{"compound": "ordered In0.375Ga0.625Se", "space_group": "Cm", "method": "PET-OMAD-S+D3(BJ) (machine-learned potential)", "softest optical mode frequency at q = 0 (negative if unstable) [cm⁻¹]": 37.86}
{"compound": "Ga2Al3P3As2", "space_group": "R3m", "system": "(11-20) surface, 5.9 Å film", "method": "PBE", "γ_surf [J/m^2]": 0.79}
{"compound": "Ca2Be4AsP3", "space_group": "Cm", "method": "PBE", "remark": "doubtful", "mean clamped-ion dielectric constant": 9.803, "polarization-averaged long-wavelength refractive index": 3.131}
{"compound": "PdIrCo3", "space_group": "P2/m", "method": "PBEsol", "formation energy from the elements [eV atom⁻¹]": 0.12}
{"compound": "B2O3", "space_group": "R-3c", "system": "two-dimensional crystal, 4-layer stack", "method": "r²SCAN", "ionization potential [eV]": 7.56}
{"compound": "Ca2Mg4AsBi3", "space_group": "P3m1", "system": "substitutional indium impurity at the magnesium site (InMg) (site 3 of 4), 8.33% In-doped", "method": "PBEsol0", "remark": "doubtful: the moment doesn't fit the electron count, so bands are partly filled on this k-mesh", "calculated largest gap near E_F [eV]": 0.624, "calculated electronic gap between occupied and empty levels [eV]": 0.000, "total spin moment m_s of the cell [μ_B]": 0.502, "largest local spin magnetic moment μ_spin [μ_B]": 0.090}
{"compound": "ordered Mo0.5W0.5Se2", "space_group": "P-6m2", "system": "neutral tungsten-site vacancy (VW), 24-atom host supercell", "method": "vdW-DF", "remark": "doubtful: the moment doesn't fit the electron count, so bands are partly filled on this k-mesh", "total spin moment m_s of the cell [μ_B]": 0.744, "largest local spin magnetic moment μ_spin [μ_B]": 0.125}
{"compound": "Zn4SSeTe2", "space_group": "Cm", "system": "neutral zinc antisite on the sulfur site (ZnS), 32-atom supercell, referenced to the pure elements", "method": "SevenNet-l3i5 (machine-learned potential)", "formation energy [eV]": 2.79}
{"compound": "ordered Zr0.25Ti0.75O2", "space_group": "C222", "system": "neutral oxygen-site vacancy (VO) (site 3 of 3), 36-atom supercell, referenced to the pure elements", "method": "SevenNet-0 (machine-learned potential)", "formation energy [eV]": 4.43}
{"compound": "trigonal Se", "space_group": "P3221", "system": "substitutional tellurium atom (TeSe), 3.7% Te-doped", "method": "LDA", "calculated electronic gap between occupied and empty levels [eV]": 0.000}
{"compound": "In2AlAsSb2", "space_group": "P3m1", "system": "substitutional tin impurity at the aluminum site (SnAl), substitution level 1/4", "method": "LDA", "electronic DOS in a window of about ±0.4 eV centered on the Fermi energy [states/eV per atom]": 0.119}
{"compound": "alpha-Sn", "space_group": "Fd-3m", "system": "(001) surface, 10.0 Å film, hydrogen-capped", "method": "PBE", "centre-to-centre vertical distance between the film's highest and lowest atoms other than hydrogen [Å]": 8.166, "minimum interatomic distance excluding H atoms [Å]": 2.852}
{"compound": "(11-20)-oriented Ca2PI surface", "space_group": "R-3m", "system": "film 12.9 angstroms in thickness", "method": "PET-MAD-S 1.6 (machine-learned potential)", "γ_surf [J/m^2]": 0.78}
{"compound": "(110)-oriented PtAgCuZn surface", "space_group": "Pmm2", "system": "film 8.9 angstroms in thickness", "method": "PBEsol", "remark": "doubtful: the k-mesh, or the interpolation on it, may be too coarse", "electron work function [eV]": 4.95}
{"compound": "Ba2YTaO6", "space_group": "Fm-3m", "method": "PBE", "volume [A^3/atom]": 15.4}
{"compound": "ordered In0.6Al0.4As", "space_group": "Imm2", "method": "PET-OMAD-S (machine-learned potential)", "polycrystalline shear modulus in the Voigt-Reuss-Hill approximation [GPa]": 28.04, "isotropic Young's modulus in the Voigt–Reuss–Hill (VRH) scheme [GPa]": 72.45, "VRH Poisson's ratio": 0.292, "Vickers hardness H_V from an empirical formula [GPa]": 4.235, "longitudinal sound speed in the polycrystalline material [km s⁻¹]": 4.390, "polycrystalline transverse sound velocity [km s⁻¹]": 2.381}
{"compound": "MgCdZnO3", "space_group": "Cm", "method": "SevenNet-0+D3(BJ) (machine-learned potential)", "volume [A^3/atom]": 13.4}
{"compound": "(100)-oriented ordered CdSe0.8Te0.2 surface", "space_group": "I-4m2", "system": "film 6.7 angstroms in thickness", "method": "optB88-vdW", "conduction band minimum below the vacuum level [eV]": 4.17}
{"compound": "ε-InSe", "space_group": "P-6m2", "system": "sheet, 3 layers", "method": "PBE+D3(BJ)", "mean NN distance [Å]": 2.656, "vertical distance between the top and bottom atoms [Å]": 21.98, "average layer-to-layer distance [Å]": 8.306}
{"compound": "(001)-oriented YSc2N3 surface", "space_group": "Immm", "system": "film 19.5 angstroms in thickness", "method": "r²SCAN", "conduction band minimum below the vacuum level [eV]": 3.48}
{"compound": "Fe2O3", "space_group": "R-3c", "system": "neutral iron-site vacancy (VFe), 40-atom host supercell", "method": "HSEsol", "total spin moment m_s of the cell [μ_B]": 18, "largest local spin magnetic moment μ_spin [μ_B]": 1.755}
{"compound": "(001)-oriented PdTe2 surface", "space_group": "Pa-3", "system": "film 10.0 angstroms in thickness", "method": "PBE", "electron work function [eV]": 4.55}
{"compound": "(010)-oriented NaLiAl2O4 surface", "space_group": "C2/m", "system": "film 4.3 angstroms in thickness", "method": "PBEsol", "conduction band minimum below the vacuum level [eV]": 2.54}
{"compound": "ordered Rb0.5K0.5Br", "space_group": "P4/mmm", "method": "SevenNet-l3i5 (machine-learned potential)", "elastic stiffness constant C44 [GPa]": 2.75, "VRH Poisson's ratio": 0.317, "longitudinal sound speed in the polycrystalline material [km s⁻¹]": 2.619, "polycrystalline transverse sound velocity [km s⁻¹]": 1.356, "Θ_D (elastic) [K]": 138.0}
{"compound": "(010)-oriented Pb3Cd2Se5 surface", "space_group": "C2/m", "system": "film 12.0 angstroms in thickness", "method": "r²SCAN", "ionization potential [eV]": 4.80}
{"compound": "LiSr2CoN2", "space_group": "P42/mnm", "system": "neutral nitrogen-site vacancy (VN), 24-atom host supercell", "method": "LDA", "total spin moment m_s of the cell [μ_B]": 7, "largest local spin magnetic moment μ_spin [μ_B]": 1.475}
{"compound": "SnGeTe2", "space_group": "Cm", "system": "(010) surface, 8.5 Å film", "method": "PW91", "ionization potential [eV]": 4.48}
{"compound": "ZrO2", "space_group": "Pca21", "method": "SevenNet-0 (machine-learned potential)", "volume [A^3/atom]": 11.8, "experiment": "volume = 11.28 Å³/atom (diffraction)"}
{"compound": "In4P2AsSb", "space_group": "P-42m", "system": "substitutional tin impurity at the antimony site (SnSb), substitution level 1/4", "method": "PBEsol", "remark": "doubtful", "ΔE_sub [eV]": 0.91}
{"compound": "In2Ga2As3Sb", "space_group": "Amm2", "system": "substitutional lead impurity at the indium site (PbIn), 12.5% Pb-doped", "method": "PBE+D3(BJ)", "calculated electronic gap between occupied and empty levels [eV]": 0.000}
{"compound": "FePdNi2", "space_group": "I4/mmm", "method": "EAM (force field)", "elastic stiffness constant C44 [GPa]": 82.80, "VRH Poisson's ratio": 0.352, "longitudinal sound speed in the polycrystalline material [km s⁻¹]": 4.733, "polycrystalline transverse sound velocity [km s⁻¹]": 2.264, "Θ_D (elastic) [K]": 329.0}
{"compound": "Al2O3", "system": "thin (0001)-oriented layer, around 9 Å in thickness", "method": "PBEsol", "ionization potential [eV]": 6.66}